Simulation summary

A 2D sheet of 1T-Se2Ti [P-3m1, no. 164] (3L) was studied in optB88-vdW (remark: doubtful), where its work function equals 5.6 eV.
Within PBEsol, a slab cut parallel to the (010) plane of AlIn3N6Sc2 (~10 Å thick, indexed on the ordered crystal's axes, outermost N replaced by P) is found to have a work function of 4.7 eV.
Within PBE, a slab cut parallel to the (0001) plane of Pb (thickness of about 15 Å, with substitution of the outermost Pb by Cd) is found to have a work function of 4.1 eV.
A 2D sheet of AsClCuSc [R3m, no. 160] (1 monolayer) was studied in PBE+D3(BJ) (remark: doubtful), where its work function equals 3.7 eV.
Within revPBE, P substituting for S in a sheet of MoSTe (14.3% P doping) (remark: doubtful) is found to have a work function of 4.2 eV.
A (110) film of TaTe4 (about 9 Å thick, with S for the outermost Te) was studied in MS2, where its work function equals 4.3 eV.
The (10-10) surface of CuAl3 [P-3m1] (4.8 Å film) was studied in PBEsol, where its work function equals 4.3 eV.
The (001) surface of Si6TaW2 [Fmmm, no. 69] (20.7 Å thick) was studied in PBE, where its work function equals 4.4 eV.
The (010) surface of MgO4Zn3 [Amm2, no. 38] (4.0 Å thick) was studied in PW91, where its work function equals 5.6 eV.
A slab cut parallel to the (100) plane of O2V (around 11 Å in thickness) was studied in LDA, where its work function equals 6.0 eV.
The (111) surface of L12 LaSn3 [Pm-3m, no. 221] (5.5 Å thick) was studied in PW91, where its work function equals 3.6 eV.
Within PBEsol, the (100) surface of HfN2Zr [Pmmn, no. 59] (6.3 Å thick) is found to have a work function of 3.9 eV.
The (100) surface of CoFeNi [I4mm, no. 107] (4.9 Å thick) was studied in WC, where its work function equals 4.1 eV.
A 2D sheet of AuInSe2 [R3m, no. 160] (1 monolayer) was studied in LDA, where its work function equals 4.8 eV.
Within r2SCAN, the (110) surface of Cu2Ni [Fm-3m, no. 225] (9.4 Å thick) is found to have a work function of 4.8 eV.
Within PBE, the (100) surface of TiVO4 [Cmmm] (9.8 Å film) is found to have a work function of 6.0 eV.
Within PBEsol, the (010) surface of WCrSi4 [C2/m] (9.4 Å film) (remark: doubtful) is found to have a work function of 4.9 eV.
Within r2SCAN, a (100) film of OsSb2 (about 9 Å thick, with P for the outermost Sb) is found to have a work function of 5.0 eV.
Within PBE, the (001) surface of CrSi6Ta2 [C222, no. 21] (6.5 Å thick) (remark: doubtful) is found to have a work function of 4.1 eV.
Within r2SCAN, the (110) surface of B2C3Th3 [P2/m, no. 10] (13.0 Å thick) is found to have a work function of 2.6 eV.
The (001) surface of FeB-type SiTi [Pnma, no. 62] (12.4 Å thick) was studied in optB88-vdW, where its work function equals 4.3 eV.
In experiments on S2Ta (P63/mmc), the work function is 5.6 eV. Within LDA, a 2D sheet of S2Ta [R-3m, no. 166] (3L) is found to have a work function of 5.4 eV.
Within PBEsol, a slab cut parallel to the (110) plane of AlNi (thickness of about 14 Å, with substitution of the outermost Al by Fe) is found to have a work function of 4.8 eV.
Within PBEsol, the (001) surface of MoSi2-type FeAl2 [I4/mmm] (12.7 Å film) (remark: doubtful) is found to have a work function of 2.9 eV.
Within PW91, the (110) surface of TiNbGa2 [Pmmm] (6.8 Å film) is found to have a work function of 4.4 eV.
Within r2SCAN, the (010) surface of Co2Fe2NiPt [Amm2, no. 38] (7.3 Å thick) is found to have a work function of 4.6 eV.
Within PBE+rVV10L, the (100) surface of CaNiP2Zn [I-4m2, no. 119] (7.7 Å thick) is found to have a work function of 3.7 eV.
Within PBEsol, the (001) surface of CN2NbTi2 [Immm, no. 71] (9.1 Å thick) is found to have a work function of 3.2 eV.
The (100) surface of BCaGeP [P4/nmm, no. 129] (4.0 Å thick) was studied in PBEsol, where its work function equals 3.9 eV.
Within PBE, the (100) surface of CeOPRu [P4/nmm, no. 129] (4.0 Å thick) is found to have a work function of 4.1 eV.
A slab cut parallel to the (110) plane of CInNZr (~9 Å thick, indexed on the ordered crystal's axes, outermost In replaced by Ga) was studied in PBEsol, where its work function equals 4.0 eV.
The (010) surface of AuCa3 [Pnma, no. 62] (9.7 Å thick) was studied in PBE, where its work function equals 1.4 eV.